Computed values

With PBE, we obtain for CoFe (space group Pm-3m) a magnetization M of 2.22 μB/atom. Experiment gives CoFe (Pm-3m) a net moment of 2.42 μB/atom (at room temperature, by vibrating sample magnetometry, on an annealed powder).

With LDA, we obtain for a neutral phosphorus-on-indium antisite defect (PIn) (next to 1 P and 3 Sb) in ordered InP0.5Sb0.5 (space group P3m1) (36-atom supercell, referenced to the pure elements) a formation energy E_f of 1.52 eV.

With LDA, we obtain for the 4H-Ag(0001) surface (space group P63/mmc) (thickness t = 4.7 Å) (remark: doubtful) a near-Fermi-level density of states (DOS, window half-width ≈ 0.2 eV) of 0.299 states/eV per atom.

With PBE, we obtain for the LaY(11-20) surface (space group R3m) (thickness t = 5.5 Å) a mean nearest-neighbour (NN) spacing of 3.486 angstrom, a film thickness (nucleus to nucleus) of 3.756 angstrom and a shortest interatomic distance d_min of 3.396 angstrom.